Simulation summary

Crystal	Space group	System	lab value	Theory	Volume [Å³/atom]
TiCu2Al2	I4/mmm	-	-	MACE-MPA-0 (machine-learned potential)	14.0
rock-salt PbSe	Fm-3m	-2.4% uniaxial strain along [111]	unstrained PbSe (Fm-3m): volume = 28.67 Å³/atom (298 K, diffraction)	B3LYP	30.9
TiMoReS6	Cm	at 4.5 GPa	-	HSE06+D3(BJ)	15.7
Ba2SiO4	I4/mmm	-	Ba2SiO4 (Pnma): volume = 15.84 Å³/atom (diffraction)	PET-MAD-S 1.6 (machine-learned potential)	14.0
RbCdYBr5Cl	P1	-	-	DFT (r2SCAN)	37.1
Y4GaN5	Immm	-	-	SevenNet-0 (machine-learned potential)	13.9
CuAg2C3N3S3	Cm	+2.4% biaxial strain in the (001) plane	-	BEEF-vdW	22.9
Al3Ni2	Immm	-	-	r2SCAN+rVV10	12.9